[GW (G0W0@r2SCAN)] CsCl-type CsBr (space group Pm-3m), -2.4% biaxial strain in the (110) plane: computed bandgap = 7.00 eV [observed: unstrained CsBr (Pm-3m): band gap = 7.3 eV]
[r2SCAN] Ga2AlBP3Sb (space group P3m1), under biaxial strain of -0.75% in the (0001) plane: computed bandgap = 0.00 eV
[HSE06] ordered Pb2MgSe2.5Te0.5 (space group P-3m1): CBM effective mass = 0.25 m_0
[SevenNet-l3i5 (machine-learned potential)] Ni-In-Sn compound Ni12In3Sn (space group P4/mmm): lowest optical-branch frequency at the BZ center (negative for an imaginary mode) = 59.71 1/cm
[HSE06] B7As3Sb4 (space group R3), under biaxial strain of -2.4% in the (0001) plane: mean atomic volume = 15.3 Å^3/atom
[rev-vdW-DF2] HfPt4Se7Te3 (space group P3m1): computed bandgap = 0.00 eV
[LDA] RhSeBr (space group P3m1): mean atomic volume = 20.8 Å^3/atom
[B3LYP] CuAgSb2O4 (space group Pmn21) (remark: doubtful): computed direct band gap = 1.702 eV
[r2SCAN] Zr-Pd-Ga compound ZrPd2Ga (space group P6_3/mmc): density of states within about 0.2 eV of the Fermi energy = 0.570 states/eV per atom
[PBEsol] LaScGeN2O2 (space group P3m1) (remark: doubtful): hole conductivity effective mass (directional harmonic mean) = 1.525 m_0
[GFN1-xTB (tight binding)] divanadium nitride (V2N) (space group P4_2/mnm) (remark: without LO-TO splitting): highest Γ-point phonon frequency = 490 1/cm
[optPBE-vdW] Ni-Ag-In compound Ni3Ag2In (space group C2): density of states within about 0.2 eV of the Fermi energy = 0.861 states/eV per atom